HfBaS4 (C2/c) by SevenNet-l3i5 (machine-learned potential) => volume per atom 30.9 Å³/atom
Mn5Te4 (I4/m), antiferromagnetic order between adjacent (001) planes by DFT (PBEsol) => volume per atom 18.5 Å³/atom
AlTi7N2 (Fm-3m) by DFT (r2SCAN) => volume per atom 14.2 Å³/atom
Nb2Zr2Ge3 (C2/m) by DFT (r2SCAN) => volume per atom 18.5 Å³/atom
mitrofanovite Pt3Te4 (R-3m) by MACE-MPA-0 (machine-learned potential) => volume per atom 25.1 Å³/atom [experiment: volume = 23.21 Å³/atom (diffraction)]
SnTe2 (P63mc), uniaxial strain ∥ [0001]: +3% by rev-vdW-DF2 => volume per atom 31.7 Å³/atom
Co2Ru2NbAl (Imm2) by PET-OMat-S (machine-learned potential) => volume per atom 13.8 Å³/atom
OsRu3Te4Se4 (C2/m), uniaxial strain ∥ [100]: +1.5% by DFT (r2SCAN) => volume per atom 21.2 Å³/atom